Compound & Space group & Case & measured & Theory & Remark & Result \\
\hline
TiAl3 (titanium trialuminide) & C2/m & V_Ti (q = 0), cell size N_atoms = 24 & - & r2SCAN & - & density of states N(E) averaged over approximately EF ± 0.4 eV 0.578 states/eV per atom \\
3C-aluminum nitride & - & (110) surface plane, 10.9 Å thick film & - & RPBE & - & surface energy γ 2.04 J m⁻² \\
ZrGeSi4O12 & C222 & - & - & PBEsol & - & maximum zone-centre phonon frequency ω_max of the modelled cell 1212 cm⁻¹ \\
ScAlO3 & R3c & - & ScAlO3 (orthorhombic perovskite, Pnma): bulk modulus = 218 GPa (298 K) & PBEsol & - & bulk modulus K 189 GPa \\
ThAu & Cmcm & - & - & r2SCAN & - & density of states N(E) averaged over approximately EF ± 0.4 eV 0.952 states/eV per atom \\
CaB6 & Pm-3m & (110) surface, 11.7 Å film & bulk CaB6 (cubic hexaboride, Pm-3m): band gap = 1.15 eV (single crystal, ARPES combined with RIXS and x-ray absorption) & LDA & - & theoretical bandgap 0.00 eV \\
FeCo2Pd3 & Cm & - & - & EAM (force field) & - & V/N 13.2 Å³ per atom \\
WMo3S6Se2 & P3m1 & neutral Mo vacancy (site 1 of 3), 36-atom cell, from the pure elements & - & PET-OMat-S (machine-learned potential) & doubtful: it includes the strain energy of another functional's geometry & formation energy 6.05 eV \\
IrPtSi2 & Pmc2_1 & (010) surface plane, 12.2 Å thick film & - & PBE & doubtful & density of states N(E) averaged over approximately EF ± 0.2 eV 0.210 states/eV per atom \\
ordered W0.25Mo0.75N & P-6m2 & N_i (q = 0), 32-atom supercell, referenced to the pure elements & - & LDA & doubtful: it includes the strain energy of another functional's geometry & formation energy 2.33 eV \\
IrPtGeSi & Pmc2_1 & (010) surface plane, 18.2 Å thick film & - & optB86b-vdW & - & E_vac − EF 5.03 eV \\
rocksalt silver chloride & - & Zn_Ag, site fraction 1/16 & - & r2SCAN & doubtful: it includes the strain energy of another functional's geometry & ΔE_sub 0.43 eV \\
LaZnSbO & P4/nmm & (100) surface plane, 4.2 Å thick film & - & optB88-vdW & - & theoretical bandgap 0.67 eV \\
hexagonal close-packed aluminum & - & - & - & r2SCAN & doubtful & density of states N(E) averaged over approximately EF ± 0.4 eV 0.410 states/eV per atom \\
AgNO2 (silver nitrite) & Imm2 & 2D sheet, 3 layers thick & - & rev-vdW-DF2 & - & electron affinity 6.04 eV \\
TiNbN2 & P-6m2 & - & - & PBE & - & elastic stiffness c13 138.2 GPa; elastic stiffness c33 619.5 GPa; elastic stiffness c44 111.3 GPa; VRH Poisson's ratio 0.269; isotropic aggregate VP 8.558 km s⁻¹; transverse wave speed cT in a polycrystalline solid 4.814 km s⁻¹ \\